DFT results

1. AgSbBr4 (P2/m), sheet, 2 layers: DFT-LDA conduction-band effective mass 0.43 m0
2. hexagonal ZrSeTe (P$\bar{6}$m2), Sb$_\text{Se}$, substituted fraction x = 1/8: PBE+D3(BJ) N(E) within ~0.4 eV of E$_F$ 0.481 states/eV per atom
3. monoclinic GaAl$_3$B$_2$AsP$_5$ (Cm): DFT (PBE) ΔH$_f$ -0.31 eV atom⁻¹
4. NbVO4 (I41md), (110) surface, 9.4 Å film: DFT (PBEsol) avg. NN distance r$_{NN}$ 1.894 Å, film thickness t from the outermost nuclear positions 9.074 Å, closest atom–atom distance 1.818 Å
5. FeSi-type CoGe (001) surface, 7.0 Å thin film: DFT (PBEsol) computed VBM–CBM gap 0.00 eV; vs expt.: bulk CoGe (P213): band gap 0 eV (metallic, no gap)
6. orthorhombic Li$_2$TaNbO$_6$ (010) surface (Amm2), 13.1 Å thin film: DFT (PBE) computed VBM–CBM gap 3.32 eV
7. w-BN (P63mc), (11-20) surface, 12.7 Å film: HSE06@PBE computed VBM–CBM gap 5.44 eV; vs expt.: bulk BN (hexagonal, P63/mmc): band gap 5.97 eV (single crystal)
8. Ge3SSeTe (P3m1), (11-20) surface, 4.0 Å film: WC E$_{vac}$ − E$_{CBM}$ 3.79 eV